First-principles data

| compound | space group | system | functional | remark | result | lab value |
|---|---|---|---|---|---|---|
| HfO2 | P42/nmc | - | LDA | - | volume 11 A^3/atom | HfO2 (P21/c): volume = 11.53 Å³/atom (diffraction) |
| LaRu3Sn2 | P6/mmm | - | r2SCAN+rVV10 | - | density of states N(E) averaged over approximately EF ± 0.2 eV 0.874 states/eV per atom; spin polarisation near the Fermi level -31.62 %; maximum local spin moment 0.617 Bohr magnetons | - |
| cattierite (cobalt disulphide) | - | - | LDA | - | density of states N(E) averaged over approximately EF ± 0.4 eV 0.773 states/eV per atom; maximum local spin moment 0.000 Bohr magnetons | ordered moment = 0.9 μB (pyrite, for Co, 2 K) |
| HfZrSe4 | - | sheet | PBE | - | lattice constant a 3.788 Å; b-axis lattice constant 6.550 Å; mean nearest-neighbour distance 2.688 Å; distance between the outermost atomic planes 3.161 Å; distance from zirconium to the closest atom in its first coordination shell 2.704 Å; longest Zr bond length in the first coordination shell 2.706 Å | - |
| cupric selenate (CuSeO4) | Cmcm, orthorhombic | under uniaxial strain of +1.5% in the [100] direction, other dimensions fixed | PBEsol | - | maximum local spin moment 0.631 Bohr magnetons; strain energy Es 1.071 meV atom⁻¹; axial stress under uniaxial loading (tensile positive) 2.373 GPa | CuSeO4 (Pnma): ordered moment = 0.9 μB (for Cu, give or take 0.1, at 7.2 K, by neutron diffraction, on a powder) |
| Hf3 Se8 Zr1 | - | atomically thin sheet, biaxial in-plane strain ε = +0.75% | PBE | - | calculated Eg (direct) 0.652 eV | - |
| In1 S1 Sb1 Te2 | R3m, rhombohedral | - | PET-MAD-S 1.6+D3(BJ) (machine-learned potential) | - | volume 29 A^3/atom | - |
| In1 N4 Sc3 | P-43m, cubic | under biaxial strain of +0.5% in the (111) plane | PBE | - | lattice constant a 4.940 Å; density ρ 4.211 g/cm3; mean nearest-neighbour distance 2.125 Å; distance from nitrogen to the closest atom in its first coordination shell 2.113 Å; longest N bond length in the first coordination shell 2.205 Å; εzz (z normal to the (111) plane) -0.406 % | - |
| rutile manganous fluoride | - | - | PBE | not the ground state | magnetic moment 1.7 μ_B/atom | - |
| Cd2 Mg1 S2 Se2 Zn1 | Fmm2, orthorhombic | under uniaxial strain of -2.4% in the [010] direction, other dimensions fixed | PBE | - | mean nearest-neighbour distance 2.455 Å; distance from selenium to the closest atom in its first coordination shell 2.462 Å; longest Se bond length in the first coordination shell 2.639 Å | - |
| 4H-carborundum | - | - | LDA | - | volume 10 A^3/atom | SiC (24-layer polytype, R3m): volume = 10.37 Å³/atom (diffraction) |
| Br2 Cl2 Mg1 Mn1 | C2/m, monoclinic | - | r2SCAN0 | - | calculated VBM–CBM gap 5.6 eV | - |
| ZrPdSn | F-43m | +1.5% biaxial strain in the (111) plane | PBEsol | - | calculated VBM–CBM gap 0.3 eV | - |
| lanthanum iron oxide (LaFeO3) | R3m, rhombohedral | - | HSE06 | - | maximum local spin moment 4.078 Bohr magnetons | LaFeO3 (orthorhombic perovskite, Pnma): ordered moment = 4.6 μB (for Fe) |
| Bi1 Cl1 In1 P1 | - | atomically thin sheet | r2SCAN | doubtful | CBM depth below vacuum 5.1 eV | - |
| perovskite lutetium chromite | - | P = 3 GPa | r2SCAN | not the ground state | maximum local spin moment 2.366 Bohr magnetons | LuCrO3 (Pnma) at ambient pressure: ordered moment = 2.51 μB (for Cr, 4.2 K) |
| Ag2 Hg1 Sr1 | Cmcm, orthorhombic | +3.6% uniaxial strain parallel to [001] | PBE | - | density of states N(E) averaged over approximately EF ± 0.2 eV 0.416 states/eV per atom; axial stress under uniaxial loading (tensile positive) 0.894 GPa | - |
| Nb5 P6 Ta1 | Imm2, orthorhombic | under biaxial strain of -2.4% in the (010) plane | LDA | - | density of states N(E) averaged over approximately EF ± 0.4 eV 0.243 states/eV per atom | - |
| δ-H3AlO3 | - | under biaxial strain of -1% in the (001) plane | PBE | - | volume 7 A^3/atom | unstrained H3AlO3 (P21/c): volume = 7.64 Å³/atom (diffraction) |
| O3-NaNiO2 | R-3m | at 5 GPa | SCAN | - | magnetic moment 0.2 μ_B/atom | - |
| Li3 Nb1 S1 Te3 | R3m, rhombohedral | - | SevenNet-l3i5 (machine-learned potential) | - | softest optical mode frequency at q = 0 (negative if unstable) 33.98 cm⁻¹ | - |
| cubic perovskite CsCaCl3 | Pm-3m | - | PBE+D3 | - | bulk modulus B0 28 GPa | bulk modulus = 25.3 GPa (cubic perovskite, 290 K, high-pressure neutron powder diffraction) |
| D023 HfAl3 | I4/mmm | +2.25% biaxial strain in the (100) plane | PBE | - | density of states N(E) averaged over approximately EF ± 0.2 eV 0.284 states/eV per atom; strain energy Es 11.60 meV atom⁻¹; half-trace of the in-plane stress tensor (compression negative) 4.621 GPa | - |
| platinum ditelluride (PtTe2) | P-3m1, trigonal | - | PBE+D3(BJ) | - | volume 24 A^3/atom | volume = 24.43 Å³/atom (diffraction) |